Computed values

Measurements on Ba3V4O13 (C2/c) find a = 16.107, b = 8.949, c = 10.171 Å (powder XRD, on the paper's own axes). When Ba₃V₄O₁₃ in C2/c is calculated with HSE06 hybrid DFT, the a-axis length is 15.84 Å, the lattice parameter b is 8.955 Å, the cell length c is 10.30 Å and the cell angle beta (conventional cell) is 110.1 °.
When a Li(Pd) center (site 2 of 2) in D022 VPd₃ (substituted fraction x = 1/24) is calculated with r2SCAN meta-GGA, the a-axis length is 3.839 Å, the cell length c is 7.826 Å, the avg. dopant–NN distance (12 neighbors) is 2.714 Å and the relative change in volume per atom is -0.125 %.
We ran r2SCAN meta-GGA on GaAlSb₂ in C222 and found that its a-axis length is 6.156 Å, its lattice parameter b is 18.47 Å and its cell length c is 6.157 Å.
When In₂Al₃Sb₅ in I-4m2 is calculated with r2SCAN meta-GGA, the a-axis length is 4.468 Å and the cell length c is 31.67 Å.
We ran r2SCAN meta-GGA on a Hf(Sc) center in ScTiMn₄ in F-43m (substituted fraction x = 1/4) (remark: doubtful) and found that its a-axis length is 6.881 Å, its avg. dopant–NN distance (16 neighbors) is 2.886 Å and its relative change in volume per atom is 0.209 %.
We ran DFT (PBEsol) on Sr₄RuGaO₈ in Cmmm (remark: not the ground state) and found that its a-axis length is 5.510 Å, its lattice parameter b is 12.37 Å and its cell length c is 5.510 Å.
We ran r2SCAN meta-GGA on CrPd₆Sn in P4/mmm and found that its a-axis length is 3.960 Å and its cell length c is 7.851 Å.
We ran r2SCAN meta-GGA on a La(Ba) center in BaSrGe₂ in Pmc2₁ (substituted fraction x = 1/8) and found that its a-axis length is 4.223 Å, its lattice parameter b is 6.287 Å, its cell length c is 9.133 Å, its avg. dopant–NN distance (15 neighbors) is 3.726 Å and its relative change in volume per atom is -1.487 %.
When In₃Al₃PSb₅ in P3m1 is calculated with r2SCAN meta-GGA, the a-axis length is 4.412 Å and the cell length c is 21.85 Å.
When La₃Ir₈In in R3m is calculated with r2SCAN meta-GGA, the a-axis length is 5.407 Å and the cell length c is 26.51 Å.
We ran r2SCAN meta-GGA on La₆Al₂O in Fm-3m and found that its a-axis length is 10.12 Å.
We ran r2SCAN meta-GGA on a Se(S) center in BaMgS₂O₈ in R-3 (substituted fraction x = 1/8) and found that its a-axis length is 4.920 Å, its cell length c is 22.06 Å, its avg. dopant–NN distance (4 neighbors) is 1.642 Å and its relative change in volume per atom is 1.128 %.
When a Hf(Zr) center in ZrInSeS in R3m (substituted fraction x = 1/7) is calculated with DFT (PBEsol), the a-axis length is 3.593 Å, the cell length c is 24.58 Å, the avg. dopant–NN distance (6 neighbors) is 2.596 Å and the relative change in volume per atom is 1.298 %.
We ran r2SCAN meta-GGA on a Bi(Sb) center in BaLaPd₂Sb₂ in P-3m1 (substituted fraction x = 1/8) and found that its a-axis length is 4.623 Å, its cell length c is 9.105 Å, its avg. dopant–NN distance (3 neighbors) is 2.740 Å and its relative change in volume per atom is 0.648 %.
We ran r2SCAN meta-GGA on P substituting for C (site 2 of 3) in GaSi3C3N in Pm (1 in 12) and found that its a-axis length is 5.154 Å, its lattice parameter b is 3.134 Å, its cell length c is 5.411 Å, its avg. dopant–NN distance (4 neighbors) is 2.177 Å and its relative change in volume per atom is 3.892 %.
When a Lu(Y) center in LaYGe₃ in C2/c (substituted fraction x = 1/6) is calculated with r2SCAN meta-GGA, the a-axis length is 4.350 Å, the lattice parameter b is 26.89 Å, the cell length c is 4.016 Å, the avg. dopant–NN distance (7 neighbors) is 2.960 Å and the relative change in volume per atom is -0.484 %.